Within DFT-PBE, Hf3SnO8 (Amm2) is found to have a computed E_g^dir of 3.103 eV.

hexagonal GeSb4Te7 (P-3m1) was studied in r2SCAN+rVV10, where its computed E_g^dir equals 0.349 eV.

CdSnSeTe (P4/mmm) was studied in PET-MAD-S 1.6 (machine-learned potential), where its single-crystal elastic constant C44 equals 17.48 GPa.

Zr2HfN3 (P-3m1) was studied in DFT-PBEsol, where its theoretical density equals 9.560 g/cc, its average nearest-neighbor distance equals 2.254 angstrom, its length of lattice vector a equals 3.203 angstrom, its lattice parameter c equals 7.879 angstrom and its average of the 6 shortest interatomic distances from the Hf site equals 2.243 angstrom.

Within DFT-PBE, ZrTiSi4 (Amm2) (-0.5% (001) biaxial strain) is found to have a volume per atom of 15.5 A^3/atom.

Sc5GaN6 (P2/m) was studied in DFT-PBEsol, where its average of the 6 shortest interatomic distances from the Ga site equals 2.198 angstrom.

Within rev-vdW-DF2, VMo3STe7 (P3m1) is found to have a volume per atom of 24.2 A^3/atom.

HfTiN2 (C2/m) was studied in r2SCAN+rVV10, where its average DOS within approximately ±0.2 eV of the Fermi level equals 0.313 states/eV per atom.

Within HSE06@PBE, Ba2LaTaO6 (R-3) (uniaxial strain ε = -1.5% along [0001]) is found to have a computed E_g^dir of 5.470 eV.

Within DFT-PBE, Cs2BaHfS4 (P-3m1) is found to have a volume per atom of 31.1 A^3/atom.

Rb3Cl2Br (P-6m2) (uniaxial strain ε = -1.2% along [0001]) was studied in DFT-PBE, where its mean lateral strain ε_lat equals 0.322 %.

Within PBE+U, CaTlFeF6 (P-31c) is found to have a length of lattice vector a of 5.967 angstrom and a lattice parameter c of 9.400 angstrom.

Within PET-OMat-S (machine-learned potential), Co2CuAl3 (C2/m) (-3.6% (001) biaxial strain) is found to have a strain energy E_s of 26.34 meV per atom and an average in-plane normal stress (+ tensile, − compressive) of -9.596 GPa.

ZrGeO4 (I-4m2) (P = 6 GPa) was studied in PBE0, where its computed E_g^dir equals 6.233 eV.

Within DFT-PBEsol, Ba2CaReO6 (Fm-3m) (P = 3 GPa) is found to have an average DOS within approximately ±0.2 eV of the Fermi level of 0.398 states/eV per atom.

In3GaN4 (Pm) was studied in MACE-MPA-0+D3(BJ) (machine-learned potential), where its formation enthalpy equals -0.16 eV/atom.

Te3MoO12 (R-3) (+1% biaxial strain parallel to (0001), zero out-of-plane strain) was studied in PET-OMat-S (machine-learned potential), where its strain energy E_s equals 1.866 meV per atom and its average in-plane normal stress (+ tensile, − compressive) equals 2.295 GPa.

Within PBE+D3, AuHg3O2 (Pmma) (remark: doubtful: it includes the strain energy of another functional's geometry) is found to have a formation enthalpy of -0.13 eV/atom.

Fe2PdCo (P3m1) was studied in DFT-PBEsol, where its average DOS within approximately ±0.2 eV of the Fermi level equals 1.099 states/eV per atom, its average v_F equals 2.353 10⁵ m/s, its spin polarization near the Fermi level equals -66.11 % and its largest atomic spin magnetic moment equals 2.692 Bohr magnetons.

SrVO3 (Pm-3m) (at the lattice parameters of SrMoO3) was studied in revTPSS, where its total magnetic moment per atom equals 0.20 μ_B/atom.

Within DFT-PBE, In2Ga2PSb3 (Amm2) is found to have a volume per atom of 31.0 A^3/atom.

CuPt-ordered GaAlAs2 (-4.5% [0001] uniaxial strain, lateral dimensions fixed) was studied in GLLB-SC, where its computed E_g^dir equals 1.138 eV.

PbHgSe2 (R3m) (at the lattice parameters of PbHgTe2) was studied in revPBE+D3(BJ) (remark: doubtful: the gap is so narrow that the bands may be crossed or inverted), where its computed E_g^dir equals 0.484 eV.

Hf2ZrNbS8 (P-3m1) (-1% biaxial strain in the (0001) plane) was studied in PBE+D3(BJ), where its volume per atom equals 20.4 A^3/atom.

Within DFT-PBEsol, hexagonal ZnSe (uniaxial strain ε = +1% along [0001]) is found to have a strain energy E_s of 0.596 meV per atom and a uniaxial normal stress (compression negative) of 1.095 GPa.

Measurements on FeAs2 (Pnnm) find a band gap of 0.2 eV (marcasite, single crystal, electrical resistivity). Within DFT-PBE, löllingite (FeAs2) is found to have a computed electronic band gap of 0.25 eV.

ScLuO3 (R-3c) was studied in SevenNet-l3i5+D3(BJ) (machine-learned potential), where its formation enthalpy equals -3.47 eV/atom.

Within SevenNet-l3i5 (machine-learned potential), Cu2MgSiO4 (P-3m1) is found to have a modulus of rigidity (Hill average) of 39.94 GPa, a polycrystalline Young's modulus (Hill) of 110.9 GPa, a single-crystal elastic constant C11 of 208.6 GPa, a single-crystal elastic constant C12 of 127.2 GPa, a single-crystal elastic constant C13 of 122.5 GPa and a single-crystal elastic constant C33 of 356.0 GPa.

Within DFT-r2SCAN, CdPbSSe (Pmm2) (remark: doubtful) is found to have a hole conductivity effective mass (directional harmonic mean) of 0.735 m₀.

clinoenstatite-type MgGeO3 (uniaxial strain ε = +2.4% along [001]) was studied in DFT-PBE, where its hole conductivity effective mass (directional harmonic mean) equals 2.088 m₀.

Within HSE06@PBE, In3P2As (P3m1) (+1.5% (0001) biaxial strain) is found to have a computed electronic band gap of 0.86 eV.

Experiment gives unstrained ScN (Fm-3m) a band gap of 0.9 eV. ScN (Fm-3m) (at the lattice parameters of InN) was studied in DFT-HSE06, where its computed electronic band gap equals 1.14 eV.